orthorhombic AuFr4Br3 (Cmmm, no. 65) was studied in RS-DDH, where its calculated largest energy gap near the Fermi level equals 4.874 eV and its calculated E_gap (HOMO-LUMO) equals 4.874 eV.
N-site C (next to 4 Sc and 1 Y) in orthorhombic Sc2YN3 (Cmcm, no. 63) (substituted fraction x = 1/18) was studied in HSE06, where its calculated largest energy gap near the Fermi level equals 1.265 eV and its calculated E_gap (HOMO-LUMO) equals 0.000 eV.
Within HSE12, the neutral O vacancy (4-fold site) in monoclinic AuLaO3 (P21/m, no. 11) (30-atom host supercell) is found to have a calculated largest energy gap near the Fermi level of 3.569 eV and a calculated E_gap (HOMO-LUMO) of 3.569 eV.
Within PBEsol+D3(BJ), monoclinic ordered InP0.625As0.375 (Cm, no. 8) is found to have a calculated largest energy gap near the Fermi level of 0.218 eV and a calculated E_gap (HOMO-LUMO) of 0.218 eV.
monoclinic Zn4Mg2S3Se3 (Cm, no. 8) was studied in r2SCAN+D4, where its calculated largest energy gap near the Fermi level equals 2.354 eV and its calculated E_gap (HOMO-LUMO) equals 2.354 eV.
Mo-site Nb (site 2 of 2) in α-MoNiO4 (dopant: Nb, 12.5%) was studied in HSE06, where its calculated largest energy gap near the Fermi level equals 2.807 eV, its calculated E_gap (HOMO-LUMO) equals 0.756 eV, its net spin magnetisation per cell equals 15 μB and its largest on-site spin moment equals 1.743 μB. As measured, undoped MoNiO4 (C2/m) has a band gap of 2.2 eV.
Within r2SCAN+rVV10, Ag substituting for Si in akimotoite (MgSiO3) (R-3) (1 in 8) is found to have a calculated largest energy gap near the Fermi level of 4.468 eV and a calculated E_gap (HOMO-LUMO) of 0.000 eV. Measurements on undoped MgSiO3 (enstatite, Pbca) find a band gap of 8.8 eV (300 K, normal-incidence specular reflectance).
Within HSE06, P-site Ge in monoclinic HfSrP2O8 (C2/m, no. 12) (substituted fraction x = 1/6) is found to have a calculated largest energy gap near the Fermi level of 4.319 eV, a calculated E_gap (HOMO-LUMO) of 2.435 eV, a net spin magnetisation per cell of 1 μB and a largest on-site spin moment of 0.798 μB.
Neutral antisite Ca on the Fe sublattice in double perovskite OsFeCa2O6 (40-atom host supercell) was studied in HSE06, where its calculated largest energy gap near the Fermi level equals 0.341 eV, its calculated E_gap (HOMO-LUMO) equals 0.341 eV, its net spin magnetisation per cell equals 26 μB and its largest on-site spin moment equals 4.179 μB. Experiment gives undoped OsFeCa2O6 (P21/c) a band gap of 1.2 eV.
Within HSE06, Gd-site Sc (site 1 of 3) in monoclinic Gd2O3 (dopant: Sc, 8.33%) is found to have a calculated largest energy gap near the Fermi level of 5.100 eV, a calculated E_gap (HOMO-LUMO) of 5.100 eV, a net spin magnetisation per cell of 77 μB and a largest on-site spin moment of 6.938 μB. As measured, Gd2O3 (C2/m) has an optical gap of 5.1 eV (roughly, at an unstated temperature, by electron energy-loss spectroscopy, on a thinned polycrystal).
Ba-site Rb in triclinic RuLaBa2O6 (P-1, no. 2) (substituted fraction x = 1/6) was studied in HSE06 (remark: not the ground state), where its calculated largest energy gap near the Fermi level equals 0.650 eV, its calculated E_gap (HOMO-LUMO) equals 0.482 eV and its net spin magnetisation per cell equals 8 μB.
Bi substituting for Hg in Hg3AsS4Br (P63mc) (1 in 12) was studied in HSE06, where its calculated largest energy gap near the Fermi level equals 1.946 eV and its calculated E_gap (HOMO-LUMO) equals 0.000 eV. When undoped Hg3AsS4Br (P63mc) is measured, the band gap is 2.43 eV (optical absorption).
CdSnPSb (I212121) was studied in HSE12+SOC, where its calculated largest energy gap near the Fermi level equals 0.457 eV and its calculated E_gap (HOMO-LUMO) equals 0.457 eV.
The neutral N vacancy (next to 4 In) in rhombohedral ordered In0.5Al0.5N (R3m, no. 160) (32-atom host supercell) was studied in M05 (remark: doubtful: the moment doesn't fit the electron count, so bands are partly filled on this k-mesh), where its calculated largest energy gap near the Fermi level equals 1.602 eV, its calculated E_gap (HOMO-LUMO) equals 0.000 eV, its net spin magnetisation per cell equals 0.750 μB and its largest on-site spin moment equals 0.068 μB. As measured, In0.5Al0.5N (alloy, wurtzite, P63mc) has an optical gap of 2.56 eV (film, sputtered on sapphire, degenerate n-type 10^20-10^21 cm-3, Burstein-Moss shifted).
tetragonal EuHBr (P4/nmm, no. 129) was studied in HSE12, where its calculated largest energy gap near the Fermi level equals 2.845 eV, its calculated E_gap (HOMO-LUMO) equals 2.845 eV and its largest on-site spin moment equals 6.841 μB.
rhombohedral BiSrBaAt (R3m, no. 160) was studied in optPBE-vdW, where its calculated largest energy gap near the Fermi level equals 0.925 eV and its calculated E_gap (HOMO-LUMO) equals 0.925 eV.